Calculations on rhenium nitride tetrachloride (ReNCl4) (I4) (P = 2 GPa) with r²SCAN+rVV10 yield an average volume per atom of 20.6 Å³ per atom.
With HSE06, we obtain for CV2 (P-3m1) (uniaxial [0001] strain of +2%) an average volume per atom of 10.6 Å³ per atom. As measured, unstrained CV2 (Pbcn) has a volume of 10.99 Å³/atom (diffraction).
Calculations on Mg5ZnO6 (P-6m2) (at 2 GPa) with PBEsol yield an average volume per atom of 10.9 Å³ per atom.
With PET-OMat-S+D3(BJ) (machine-learned potential), we obtain for BAlAs2 (Pmm2) (ε_biax = -3% in the (001) plane) an average volume per atom of 17.2 Å³ per atom.
With r²SCAN+rVV10, we obtain for Ta2CoAl3 (R-3m) (at 5 GPa) an average volume per atom of 14.1 Å³ per atom.
Calculations on SrOsIrSe6 (P312) with PET-OMat-S (machine-learned potential) (remark: doubtful: it relaxed to a cell whose proportions differ from the given one's by over 8%) yield an average volume per atom of 25.3 Å³ per atom.
Calculations on PbCsO6I (P312) (P = 5 GPa) with CHGNet 0.3.0 (machine-learned potential) yield an average volume per atom of 17.7 Å³ per atom.
With r²SCAN+D3(BJ), we obtain for InBiSb2S6 (Cm) (P = 2 GPa) an average volume per atom of 23.3 Å³ per atom.